Formula, Space group, Method, Result, measured
monoclinic ordered VRuSb₀.₅As₀.₅, "Pm, No. 6", r²SCAN, calculated Eg^dir 0.69 eV; calculated Eg^SOC 0.35 eV, -
triclinic bromophenylboronic acid, "P1̄, No. 2", HSE, calculated Eg^dir 4.58 eV; calculated Eg^SOC 4.58 eV, -
zircon-type cerium orthovanadate, -, HSE, calculated Eg^dir 2.04 eV, "band gap = 1.8 eV (powder, diffuse reflectance)"
tetragonal KPuTe₄, "P4/nbm, No. 125", r2SCAN+rVV10, calculated Eg^dir 0.52 eV; calculated Eg^SOC 0.42 eV, -
tetragonal NaAcCr₂O₈, "I4̄m2, No. 119", HSE, "calculated Eg^dir 3.83 eV; calculated Eg^SOC 3.83 eV; calculated direct gap Eg,dir with spin-orbit coupling included 3.83 eV", -
orthorhombic indium niobate, "Cmcm, No. 63", HSE, calculated Eg^dir 5.28 eV; calculated Eg^SOC 4.91 eV, -
TlHgUBr6, P-31c, HSE, calculated Eg^dir 1.31 eV, -
C9H13CuN4S4, P-1, HSE, calculated Eg^dir 1.48 eV; calculated Eg^SOC 1.43 eV, -
monoclinic Sr₆S₅, "C2/m, No. 12", HSE, calculated Eg^dir 0.78 eV; calculated Eg^SOC 0.71 eV, -
monoclinic CuMnP₂S₆, "C2, No. 5", HSE, calculated Eg^dir 1.14 eV, -
cubic C4A3$, -, HSE, calculated Eg^dir 5.83 eV; calculated Eg^SOC 5.83 eV, -
C8H8N8O7, P-1, HSE, calculated Eg^dir 3.02 eV; calculated Eg^SOC 3.02 eV, -
trigonal K₂Cr₂HAsO₁₀, "P3₂21, No. 154", HSE, calculated Eg^dir 4.39 eV; calculated Eg^SOC 4.39 eV, -
monoclinic Tl₂UBr₄F₂, "C2/m, No. 12", HSE, calculated Eg^dir 3.55 eV, -
monoclinic Mg₂ScPaN₄, "P2/m, No. 10", r²SCAN, calculated Eg^dir 2.17 eV; calculated Eg^SOC 1.41 eV, -
trigonal TlGaCr₂O₈, "P3̄m1, No. 164", HSE, "calculated Eg^dir 3.92 eV; calculated Eg^SOC 3.88 eV; calculated direct gap Eg,dir with spin-orbit coupling included 3.88 eV", -